2H-carborundum (space group P6₃mc), +1.6% biaxial strain in the (11-20) plane, other dimensions held by GGA-PBEsol -> energy relative to the unstrained cell 9.025 meV/atom, mean in-plane stress, positive in tension 8.764 GPa
NbAlC₂ (space group P3m1) by PET-OMat-S (machine-learned potential) (remark: doubtful; without LO-TO splitting) -> highest zone-center phonon frequency 670 cm-1
cubic boron monoarsenide (space group F-43m), at 3 GPa by GFN1-xTB (tight binding) -> mean electron effective mass 0.35 m_e
Cd₂SSe (space group P-4m2), -1.6% biaxial strain in the (001) plane by HSE06@PBE -> computed band gap 1.60 eV
α-ThSi2-type strontium disilicide by GGA-PBEsol -> volume 22.0 Å³/atom; vs expt.: volume 22.63 Å³/atom (diffraction)
Hf₂TaC₃ (space group P-3m1) by PET-OMat-S (machine-learned potential) -> formation energy -0.92 eV/atom
rock-salt barium monoselenide by DFT-LDA -> shear modulus (Hill average) 24.18 GPa, Young's modulus (Hill average) 61.36 GPa, elastic constant C11 104.4 GPa, elastic constant C12 14.23 GPa, elastic constant C44 15.50 GPa, highest zone-centre vibration of the computed cell 123.7 cm⁻¹
Cu (space group Fm-3m), at 8 GPa by GFN1-xTB (tight binding) -> volume 12.8 Å³/atom; vs expt.: Cu (Fm-3m) at ambient pressure: volume 11.50 Å³/atom (diffraction)
hexagonal La2O3 (space group P-3m1), +1% uniaxial strain along [11-20] by GGA-PBEsol (remark: without LO-TO splitting) -> highest zone-center phonon frequency 439 cm-1; vs expt.: unstrained La2O3 (P-3m1): highest zone-centre phonon 408 cm⁻¹ (single crystal, Raman spectroscopy)
GaAlN2 (space group R-3m), +0.8% uniaxial strain along [0001] by GGA-PBEsol -> elastic constant C33 582.7 GPa, elastic constant C44 140.9 GPa, energy relative to the unstrained cell 0.975 meV/atom, uniaxial stress, positive in tension 4.556 GPa, Poisson's ratio (Hill average) 0.208, longitudinal speed of sound in a polycrystal 9.047 km/s
B32 ZnLi by PET-OMAD-S (machine-learned potential) -> volume 13.9 Å³/atom; vs expt.: volume 15.14 Å³/atom (diffraction)
SnSi3 (space group P3m1), -2% biaxial strain in the (0001) plane by GGA-PBE -> energy relative to the unstrained cell 10.00 meV/atom, mean in-plane stress, positive in tension -3.462 GPa
zinc-blende ZnS (space group F-43m), -3% uniaxial strain along [001] by HSE06@PBE -> computed smallest direct gap 3.336 eV; vs expt.: unstrained ZnS (zinc blende, F-43m): band gap 3.68 eV (direct, bulk)
zinc-blende gallium(III) antimonide (space group F-43m), +1% biaxial strain in the (001) plane by GGA-PBEsol -> volume 28.8 Å³/atom
NaCl-type cadmium monosulfide by PET-OMAD-S (machine-learned potential) -> shear modulus (Hill average) 35.86 GPa, Young's modulus (Hill average) 93.14 GPa, energy relative to the wurtzite structure 88.53 meV/atom, Poisson's ratio (Hill average) 0.299, longitudinal speed of sound in a polycrystal 4.532 km/s, transverse speed of sound in a polycrystal 2.429 km/s; vs expt.: CdS (P63mc): shear modulus 15 GPa, Young's modulus 42 GPa; CdS (hexagonal, P63mc): Poisson's ratio 0.38 (polycrystal, 293 K); CdS (hexagonal, point group 6mm, P63mc): longitudinal speed of sound 4500 m/s (single crystal, extensional mode); CdS (wurtzite, P63mc): transverse speed of sound 1.84 km/s
Ga₂LiGe (space group Fm-3m) by GGA-PBEsol (remark: without LO-TO splitting) -> highest zone-center phonon frequency 246 cm-1